Q: What does r2SCAN give for V3Fe3Co2 (P-4m2, no. 115) ((001) in-plane biaxial strain of -0.5%) (remark: doubtful)?
A: The net magnetization is 1.10 μB/atom.

Q: What does WC give for YScInN3 (I4mm, no. 107) ((100) plane strained biaxially by +2%, remaining dimensions unchanged)?
A: The hole effective mass (harmonic mean over directions) is 0.349 m0.

Task: estimate the PBE result for BaFe2PbO6 (P4/mmm) (-2.4% biaxial strain in the (001) plane) (remark: doubtful).
Answer: strain energy 10.98 meV/atom

Task: estimate the PET-OMat-S (machine-learned potential) result for MnCr2O4 (I41md, no. 109) ((100) plane strained biaxially by +3%, remaining dimensions unchanged) (remark: doubtful).
Answer: strain energy 22.90 meV/atom and mean biaxial stress (tension positive) 9.998 GPa

Q: What does GW (G0W0@PBE) give for MoSSe (P63mc, no. 186) (+0.8% uniaxial deformation along [1-100]) (remark: doubtful)?
A: The calculated band gap E_g is 1.18 eV.
As measured, MoSSe (P3m1) has an optical gap of 1.68 eV (film, 1 layer, photoluminescence).

Q: What does HSE06 give for SrIn2As2 (P63/mmc, no. 194) (-3.6% uniaxial deformation along [11-20])?
A: The calculated band gap E_g is 0.45 eV.

Task: estimate the PBEsol result for NbMnSi (P-62m, no. 189).
Answer: atomic volume 13.4 Å³ per atom
In experiments on it, the volume is 14.07 Å³/atom (diffraction).

Task: estimate the PBEsol result for Ni4ZnAl3 (P4/mmm, no. 123).
Answer: calculated band gap E_g 0.00 eV

Q: What does PBEsol give for delta-TaN (remark: doubtful)?
A: The N(E) within ~0.2 eV of E_F is 0.367 states/eV per atom.

Q: What does MS2 give for Li3Cl2F (I4/mmm)?
A: The calculated band gap E_g is 6.76 eV.

Task: estimate the r2SCAN result for Sr2WVO6 (Fm-3m, no. 225).
Answer: net magnetization 0.00 μB/atom

Q: What does rev-vdW-DF2 give for SnCl4 (P-43m, no. 215)?
A: The polycrystalline shear modulus in the Voigt-Reuss-Hill approximation is 4.36 GPa, the VRH Young's modulus is 10.64 GPa, the elastic constant C11 is 10.78 GPa, the elastic constant C12 is 4.07 GPa and the elastic constant C44 is 5.21 GPa.